Calculated properties

At the r2SCAN level, trigonal C6 Si4 Ta1 Ti1 (P3m1, no. 156) (-1.2% (10-10) biaxial strain) shows a lattice constant c of 15.68 Å, a density of 5.089 g/cm³, a mean distance to the nearest neighbour of 1.903 Å, a shortest distance from C to its first shell of neighbours of 1.844 Å, a longest distance from C to its first shell of neighbours of 2.132 Å and a strain normal to the (10-10) plane of 0.617 %. At the r2SCAN level, tetragonal In1 Sn1 (P4/mmm, no. 123) (-2% strain applied along the [100] axis) (remark: doubtful: the k-mesh, or the interpolation on it, may be too coarse) shows a lattice constant c of 5.294 Å, a density of 7.261 g/cm³, a mean distance to the nearest neighbour of 3.136 Å, a shortest distance from Sn to its first shell of neighbours of 3.136 Å, a longest distance from Sn to its first shell of neighbours of 3.472 Å and a mean transverse strain of 0.611 %. At the HSE06 level, ZnS (P63mc) (+0.5% uniaxial strain along [1-100]) shows a lattice constant c of 50.08 Å, a density of 4.044 g/cm³, a mean distance to the nearest neighbour of 2.350 Å, a shortest distance from Zn to its first shell of neighbours of 2.349 Å, a longest distance from Zn to its first shell of neighbours of 2.354 Å and a mean transverse strain of -0.141 %. Measurements on unstrained ZnS (16-layer polytype, P63mc) find a = 3.82, c = 50.08 Å (diffraction). Measurements on unstrained ZnS (wurtzite 2H, P63mc) find a density of 4.09 g/cm³ (X-ray density). At the PBEsol level, tetragonal Al4 Ge1 Ir5 (P4/mmm, no. 123) (+2% strain applied along the [110] axis) (remark: doubtful: the k-mesh, or the interpolation on it, may be too coarse) shows a lattice constant c of 15.56 Å and a mean transverse strain of -0.703 %. According to r2SCAN, tetragonal C4 Ca3 Fe4 La1 (I4mm, no. 107) (-0.5% (100) biaxial strain) has a lattice constant c of 16.30 Å, a density of 4.545 g/cm³, a mean distance to the nearest neighbour of 2.232 Å, a shortest distance from La to its first shell of neighbours of 2.844 Å, a longest distance from La to its first shell of neighbours of 3.449 Å and a strain normal to the (100) plane of 0.058 %. According to r2SCAN, rhombohedral Cd1 Mg1 Pd3 Si1 (R3m, no. 160) (-1.6% strain applied along the [1-100] axis) has a lattice constant c of 11.28 Å, a density of 8.340 g/cm³, a mean distance to the nearest neighbour of 2.564 Å, a shortest distance from Si to its first shell of neighbours of 2.443 Å, a longest distance from Si to its first shell of neighbours of 2.454 Å and a mean transverse strain of 0.492 %. According to r2SCAN, rhombohedral Cd4 S1 Se2 Te1 (R3m, no. 160) (-1% (10-10) biaxial strain) has a lattice constant c of 42.41 Å, a density of 5.461 g/cm³, a mean distance to the nearest neighbour of 2.629 Å, a shortest distance from Cd to its first shell of neighbours of 2.528 Å, a longest distance from Cd to its first shell of neighbours of 2.815 Å and a strain normal to the (10-10) plane of 1.070 %. According to r2SCAN, Ti2AlN MAX phase (+2% strain applied along the [1-100] axis) has a lattice constant c of 13.54 Å, a density of 4.293 g/cm³, a mean distance to the nearest neighbour of 2.263 Å, a shortest distance from Ti to its first shell of neighbours of 2.077 Å, a longest distance from Ti to its first shell of neighbours of 2.099 Å and a mean transverse strain of -0.395 %. In experiments on unstrained Ti2AlN (211 MAX phase, P63/mmc), a = 2.989, c = 13.614 Å. In experiments on unstrained Ti2AlN (H phase, P63/mmc), the density is 4.3 g/cm³ (from X-ray lattice parameters). According to HSE06, rhombohedral F1 Mg1 N1 Sr1 (R3m, no. 160) (remark: doubtful: two programs disagree under PBEsol) has a lattice constant c of 20.75 Å. According to r2SCAN, RbF2 (I4/mmm) (+3% uniaxial strain along [100]) has a lattice constant c of 7.375 Å, a density of 3.616 g/cm³, a mean distance to the nearest neighbour of 2.212 Å, a shortest distance from Rb to its first shell of neighbours of 2.704 Å, a longest distance from Rb to its first shell of neighbours of 2.943 Å and a mean transverse strain of -0.911 %. At the r2SCAN level, C40 vanadium disilicide (-1.2% strain applied along the [11-20] axis) shows a lattice constant c of 6.332 Å, a density of 4.788 g/cm³, a mean distance to the nearest neighbour of 2.471 Å, a shortest distance from Si to its first shell of neighbours of 2.462 Å, a longest distance from Si to its first shell of neighbours of 2.655 Å and a mean transverse strain of 0.159 %. When unstrained VSi2 (C40, P6222) is measured, a = 4.56, c = 6.36 Å. When unstrained VSi2 (hexagonal, P6222) is measured, the density is 4.5 g/cm³. At the r2SCAN level, tetragonal aluminum phosphide (P42/mnm, no. 136) (-1.5% (100) biaxial strain) shows a lattice constant c of 3.840 Å, a density of 2.271 g/cm³, a mean distance to the nearest neighbour of 2.340 Å, a shortest distance from Al to its first shell of neighbours of 2.340 Å, a longest distance from Al to its first shell of neighbours of 2.387 Å and a strain normal to the (100) plane of 1.595 %. When unstrained AlP (cubic, F-43m) is measured, the density is 2.4 g/cm³ (300 K). According to HSE06, trigonal As2 Mg1 O6 (P-31m, no. 162) (-0.8% strain applied along the [11-20] axis) has a lattice constant c of 4.566 Å, a density of 5.037 g/cm³, a mean distance to the nearest neighbour of 1.851 Å, a shortest distance from O to its first shell of neighbours of 1.813 Å, a longest distance from O to its first shell of neighbours of 1.822 Å and a mean transverse strain of 0.218 %. At the r²SCAN+D3(BJ) level, monoclinic indium monoselenide (C2/m, no. 12) (remark: doubtful: two programs disagree under rev-vdW-DF2) shows a lattice constant c of 4.761 Å. At the r2SCAN level, L10 VPt (+1.5% (100) biaxial strain) shows a lattice constant c of 3.944 Å, a density of 14.24 g/cm³, a mean distance to the nearest neighbour of 2.669 Å, a shortest distance from Pt to its first shell of neighbours of 2.669 Å, a longest distance from Pt to its first shell of neighbours of 2.743 Å and a strain normal to the (100) plane of -0.567 %. Measurements on unstrained VPt (P4/mmm) find a = 2.694, c = 3.88 Å (diffraction). At the r2SCAN level, rhombohedral ordered In0.8Al0.2N (R3m, no. 160) (-4.5% strain applied along the [1-100] axis) shows a lattice constant c of 42.77 Å, a density of 6.466 g/cm³, a mean distance to the nearest neighbour of 2.058 Å, a shortest distance from N to its first shell of neighbours of 1.858 Å, a longest distance from N to its first shell of neighbours of 2.186 Å and a mean transverse strain of 1.452 %. At the r2SCAN level, rutile tungsten dioxide (+0.5% (100) biaxial strain) shows a lattice constant c of 2.686 Å, a density of 10.83 g/cm³, a mean distance to the nearest neighbour of 1.967 Å, a shortest distance from W to its first shell of neighbours of 1.967 Å, a longest distance from W to its first shell of neighbours of 2.047 Å and a strain normal to the (100) plane of -0.560 %. As measured, unstrained WO2 (P21/c) has a density of 10.8 g/cm³. According to r²SCAN+D3(BJ), C2H2O4 (P21/c) (remark: doubtful) has a lattice constant c of 5.346 Å and a shortest distance from O to its first shell of neighbours of 1.011 Å. In the lab, it shows a = 5.327, b = 6.013, c = 5.446 Å (single crystal, 298 K, single-crystal X-ray diffraction, on the paper's own axes). According to r2SCAN, BeCu2SiS4 (I-42m) (+3% biaxial strain in the (100) plane) has a lattice constant c of 10.91 Å, a density of 3.568 g/cm³, a mean distance to the nearest neighbour of 2.201 Å, a shortest distance from Si to its first shell of neighbours of 2.169 Å, a longest distance from Si to its first shell of neighbours of 2.169 Å and a strain normal to the (100) plane of -3.372 %. According to r2SCAN, tetragonal ordered Mg0.25Zn0.75O (I-42m, no. 121) (-0.5% strain applied along the [100] axis) has a lattice constant c of 9.127 Å, a density of 4.990 g/cm³, a mean distance to the nearest neighbour of 1.966 Å, a shortest distance from Mg to its first shell of neighbours of 1.959 Å, a longest distance from Mg to its first shell of neighbours of 1.959 Å and a mean transverse strain of 0.215 %. At the r2SCAN level, rhombohedral Ga1 Na1 Se2 (R-3m, no. 166) (remark: doubtful) shows a lattice constant c of 20.72 Å. According to r2SCAN, tetragonal Ge1 Mg1 S4 Zn1 (I-4, no. 82) (-1.2% strain applied along the [110] axis) has a lattice constant c of 10.51 Å, a density of 3.181 g/cm³, a mean distance to the nearest neighbour of 2.275 Å, a shortest distance from Zn to its first shell of neighbours of 2.335 Å, a longest distance from Zn to its first shell of neighbours of 2.336 Å and a mean transverse strain of 0.315 %. According to PBEsol, trigonal F6 In1 Mn1 V1 (P312, no. 149) (remark: doubtful) has a lattice constant c of 5.721 Å. According to r²SCAN+D3(BJ), trigonal Se6 Sn1 Ta1 Ti1 (P3m1, no. 156) (-1% (10-10) biaxial strain) has a lattice constant c of 18.32 Å, a density of 6.583 g/cm³, a mean distance to the nearest neighbour of 2.607 Å, a shortest distance from Ta to its first shell of neighbours of 2.611 Å, a longest distance from Ta to its first shell of neighbours of 2.620 Å and a strain normal to the (10-10) plane of 0.376 %. According to r2SCAN, wurtzite CdO (P63mc) (+1% uniaxial strain along [1-100]) has a lattice constant c of 5.621 Å, a density of 6.475 g/cm³, a mean distance to the nearest neighbour of 2.199 Å, a shortest distance from Cd to its first shell of neighbours of 2.199 Å, a longest distance from Cd to its first shell of neighbours of 2.234 Å and a mean transverse strain of -0.503 %. Experimentally, unstrained CdO (rock-salt, Fm-3m) has a density of 8.15 g/cm³. According to HSE06, VGaF6 (R-3) (remark: doubtful: two programs disagree under PBEsol) has a lattice constant c of 13.25 Å, a mean distance to the nearest neighbour of 1.897 Å and a shortest distance from F to its first shell of neighbours of 1.891 Å. According to r²SCAN+D3(BJ), orthorhombic nitrogen (Immm, no. 71) (under 1.5 GPa) (remark: doubtful: two programs disagree under rev-vdW-DF2) has a lattice constant c of 4.521 Å. According to HSE06, trigonal Ba1 Co2 F6 (P-31m, no. 162) (+1.6% strain applied along the [11-20] axis) has a lattice constant c of 5.511 Å, a density of 4.287 g/cm³, a mean distance to the nearest neighbour of 2.113 Å, a shortest distance from Co to its first shell of neighbours of 2.051 Å, a longest distance from Co to its first shell of neighbours of 2.065 Å and a mean transverse strain of -0.623 %. According to r2SCAN, tetragonal Cu1 Mo1 Ti1 (P4/nmm, no. 129) (+1.5% (100) biaxial strain) has a lattice constant c of 8.961 Å, a density of 7.787 g/cm³, a mean distance to the nearest neighbour of 2.638 Å, a shortest distance from Ti to its first shell of neighbours of 2.651 Å, a longest distance from Ti to its first shell of neighbours of 2.755 Å and a strain normal to the (100) plane of -1.135 %. At the r2SCAN level, tetragonal C4 Cd1 Hg1 N4 S4 (I-4, no. 82) (-3% strain applied along the [100] axis) (remark: doubtful: two programs disagree under PBEsol) shows a lattice constant c of 4.329 Å. Experimentally, unstrained C4 Cd1 Hg1 N4 S4 (tetragonal, I-4) has c = 4.218 Å. According to HSE06, rhombohedral B2 N1 P1 (R3m, no. 160) (+3% (10-10) biaxial strain) has a lattice constant c of 14.81 Å, a density of 3.033 g/cm³, a mean distance to the nearest neighbour of 1.690 Å, a shortest distance from B to its first shell of neighbours of 1.607 Å, a longest distance from B to its first shell of neighbours of 2.023 Å and a strain normal to the (10-10) plane of -0.934 %. At the r2SCAN level, AlB2-type zirconium diboride (+0.5% (10-10) biaxial strain) shows a lattice constant c of 3.570 Å, a density of 6.022 g/cm³, a mean distance to the nearest neighbour of 2.067 Å, a shortest distance from Zr to its first shell of neighbours of 2.554 Å, a longest distance from Zr to its first shell of neighbours of 2.559 Å and a strain normal to the (10-10) plane of -0.143 %. Experimentally, unstrained ZrB2 (P6/mmm) has a = 3.168, c = 3.531 Å (powder, 300 K, X-ray diffraction) and a density of 6.17 g/cm³ (ceramic, hot-pressed).